Experiment gives Th3Co3Sb4 (I-43d) a volume of 21.93 Å³/atom (diffraction). At the r²SCAN level, Th3Co3Sb4 in I-43d shows a V/N of 22.4 A^3/atom.